First-principles data

* SnInAgSe₄ [I4̄, No. 82]: HSE06 with spin-orbit coupling minimum direct gap minus fundamental gap from HSE06 with spin-orbit coupling 0.00 eV, HSE06 band gap reduction due to spin-orbit coupling 0.12 eV
* AlGaTe₂ [P6̄m2, No. 187]: DD-r2SCANH with spin-orbit coupling excess of the smallest direct bandgap over the fundamental bandgap at the DD-r2SCANH level 0.67 eV
* hcp Zn [P63/mmc]: r2SCAN bulk modulus B 80 GPa [lab value: bulk modulus 72 GPa (hcp)]
* CrBiO₄ [I4₁/amd, No. 141]: r2SCAN largest local moment 0.84 Bohr magnetons, μ_0M_s 0.14 T, energy of the lowest non-ferromagnetic order relative to the ferromagnetic state 23 meV per magnetic atom
* Mn₃Hg₂O₈ [C2/m, No. 12]: r2SCAN+U E_f -1.42 eV atom⁻¹
* Hf₃Rb₄S₁₄(010) surface [C2/c, No. 15]: r2SCAN+rVV10 specific surface energy 0.34 J/m²
* Hg₃SeS₂ [Fdd2, No. 43]: r2SCAN+rVV10 total magnetic moment per atom 0.00 μ_B/atom
* HfSc₄N₄ [I4/m, No. 87]: Eliashberg theory (on r2SCAN's linear response, with PBEsol's spin-orbit correction) Sommerfeld coefficient γ (r2SCAN, SOC-corrected where applicable) 6.41 mJ/(mol K²), r2SCAN superconducting critical temperature from the anisotropic Eliashberg equations with any spin–orbit coupling (SOC) correction applied 0.0 K, dimensionless e-ph coupling constant 0.27, r2SCAN-based isotropic Migdal–Eliashberg critical temperature corrected for spin-orbit interaction where applicable 0.0 K, electron–phonon coupling constant times mean square phonon energy (r2SCAN, including any spin–orbit correction) 590 meV², Allen–Dynes logarithmic average frequency 38.6 meV
* FeCo5Ga4 [P4/mmm]: r2SCAN cell volume per atom 11.6 Å3/atom
* ReTa₂ [P3̄m1, No. 164]: the Boltzmann equation for a metal (r2SCAN, scaled by Ziman's formula, with PBEsol's spin-orbit correction) electrical resistivity due to phonon scattering at 77 K in the Ziman approximation, using r2SCAN with any correction for spin-orbit interaction 1.01 uOhm cm
* Ag₂TeSe₂ [C2/m, No. 12]: r2SCAN+rVV10, from the optical spectrum plasma frequency of the Drude term 3.19 eV
* Bi₂ZnTi₄ [I4/mcm, No. 140]: r2SCAN+rVV10, for the best-conducting or the mean polarisation (remark: above a zero of ε1 at 0.60 eV that is too damped to count) ħω_p of the lowest plasmon (most conductive polarisation or polarisation average) 16.66 eV
* Hf₇Ca₂O₁₆ [R3̄, No. 148]: r2SCAN, quasi-harmonic to first order r²SCAN orientation-averaged coefficient of linear thermal expansion at 300 K 7.4 ppm/°C, mean αL (r²SCAN, 300–1000 K) 8.6 ppm/°C, mode-averaged Grüneisen parameter at 300 K calculated with the r²SCAN functional 1.61, αV BT (300 K, r²SCAN) 4.22 MPa/K
* Al₂Co₃Fe [P4/mmm, No. 123]: Meep, on r2SCAN+rVV10 wire-grid PER at 193 nm 26.5 dB, WGP transmittance at 193 nm 28 %
* TlBe₂Zr₂ [Cmmm, No. 65]: r2SCAN modulus of rigidity (G) 69 GPa, Young's modulus of elasticity 169 GPa
* IrYSi [Pnma, No. 62]: r2SCAN bulk modulus B 152 GPa
* Pr₂SeS₂ [Pnma, No. 62]: HSE06 theoretical density 5.61 g cm⁻³, decomposition energy ΔEd (compound minus competing phases) -8 meV/atom
* Al₂Sr₂O₅ [Ima2, No. 46]: r2SCAN+rVV10 modulus of rigidity (G) 65 GPa, Young's modulus of elasticity 169 GPa
* BaZnO2 [P3121]: r2SCAN0, of the electrons alone, at long wavelengths double refraction 0.009, optical refractive index 1.858
* MgGeAs₂ (magnesium germanium diarsenide) [I4̄2d, No. 122], temperature: 300, mass of: Mg, mass: 112.4: Boltzmann equation in r2SCAN+rVV10, with Mg's mass set to 112.4 off-diagonal share of the phonon thermal conductivity at 300 K from r2SCAN Boltzmann transport with one atomic species assigned a different mass 1.00 %, relative weight of four-phonon processes in the scattering of heat-conducting phonons at 300 K after changing the mass of one atomic species (r2SCAN Boltzmann transport) 10.0 %, phonon mean free path at 50% cumulative lattice thermal conductivity at 300 K (BTE, r2SCAN, one element's mass changed) 208.2 nm, κL along a at 300 K (BTE, r2SCAN, one element's mass modified) 9.86 W/m·K, phonon thermal conductivity along the b axis at T = 300 K from r²SCAN Boltzmann transport calculations with the mass of one atomic species modified 9.86 W/m·K, κph ∥ c (300 K, phonon BTE, DFT-r2SCAN, modified mass for one element) 10.14 W/m·K
* AlHg₂CuSe₄ [I4̄, No. 82]: r2SCAN+rVV10 highest principal lattice thermal conductivity (LTC) at 300 K from an r2SCAN phonon BTE calculation 0.69 W/m·K
* MnNb [Pm3̄m, No. 221]: r2SCAN+DMFT at 600 K with a fixed double counting relative resistivity variation (assumed scattering rate 1/τ → 0.1/τ) 89 %
* kagome Sn₂Fe₃: PBEsol mean spin polarisation of the phonon-limited current 56 %, maximum spin polarization of the phonon-limited current over all directions 76 %, unsigned mean current spin polarisation with phonon scattering alone 56 %, electron-phonon resistivity at 300 K along the direction of highest conductivity 46.35 uOhm cm
* ScBC(101̄3) surface [P6₃/mmc, No. 194]: r2SCAN WF 3.42 eV
* BiSbTe [Pnma, No. 62]: r2SCAN EPC constant λ at an n-type doping level of 0.05 electrons/atom (r2SCAN) 0.462, α²F-weighted log-average phonon energy from r2SCAN with 0.05 excess electrons per atom 6.4 meV, Tc (anisotropic, r2SCAN, 0.05 e⁻/atom doping) 0.7 K, Tc at 0.05 e/atom electron doping (r2SCAN) 0.6 K
* In₃Y₄ [R3̄, No. 148]: r2SCAN cell volume per atom 27.5 Å3/atom
* Ga₂Ru [Fddd, No. 70]: MPB, on r2SCAN+rVV10 with the gap of HSE06 (remark: the shortest wavelength that was tried) shortest wavelength with anomalous dispersion in a waveguide 2326 nm
* chalcopyrite copper gallium ditelluride: r2SCAN+rVV10 κL along a at 300 K (BTE, r2SCAN) 13.16 W/m·K, r2SCAN lattice thermal conductivity κL in the b direction at 300 K from the phonon Boltzmann equation 13.16 W/m·K, c-axis κ_lat at 300 K from first-principles Boltzmann transport (r²SCAN) 13.14 W/m·K, mean free path above which phonons carry half of the heat at 300 K (Boltzmann transport, r²SCAN) 193.6 nm, isotropic average of the lattice thermal conductivity tensor at 300 K without isotopic disorder (phonon Boltzmann equation, r2SCAN meta-GGA) 13.42 W/m·K, four-phonon scattering fraction for heat-carrying modes at 300 K from the Boltzmann transport equation with r2SCAN 16.0 % [lab value: thermal conductivity 0.064 W/(cm K), or 6.4 W/(m K) (chalcopyrite), thermal conductivity 8 W/(m K) (polycrystal, 295 K, laser flash with Dulong-Petit heat capacity)]
* FePd4 [I4/m]: r2SCAN modulus of rigidity (G) 54 GPa, Young's modulus of elasticity 147 GPa
* GaSbO4 [Cmmm], temperature: 300, grain: 20, mass of: Ga, mass: 52.0: Boltzmann equation in r2SCAN+U, with Ga's mass set to 52 relative coherence contribution to the lattice thermal conductivity at 300 K (BTE, r2SCAN+U, mass of one element modified) 0.76 %, proportion of heat-carrying phonon scattering caused by 4-phonon interactions at 300 K (Peierls-Boltzmann equation, r2SCAN with a Hubbard U correction, one element assigned a different mass) 4.1 %, Λ50 at 300 K (phonon BTE, r2SCAN+U, mass of one element changed) 64.1 nm, a-axis phonon thermal conductivity κph at T = 300 K (Boltzmann transport, r2SCAN with Hubbard U, one element's mass artificially changed) 36.76 W/m·K, lattice thermal conductivity along the b axis at 300 K (BTE, r2SCAN+U) with the atomic mass of one element modified 18.89 W/m·K, phonon thermal conductivity in the c direction at 300 K from the BTE with r2SCAN+U force constants and an artificial mass for one element 47.83 W/m·K
* TlLaF4 [P4/mmm]: HSE06 E_f -3.48 eV atom⁻¹
* CuCo₂O₄ (copper cobaltite) [I4₁/amd, No. 141], gap: own, wavelength: 248, period: 100, width: 30, height: 150: r2SCAN+U, with independent particles optical constant n of the film at a wavelength of 248 nm 2.11, imaginary refractive index k of the film at 248 nm 1.31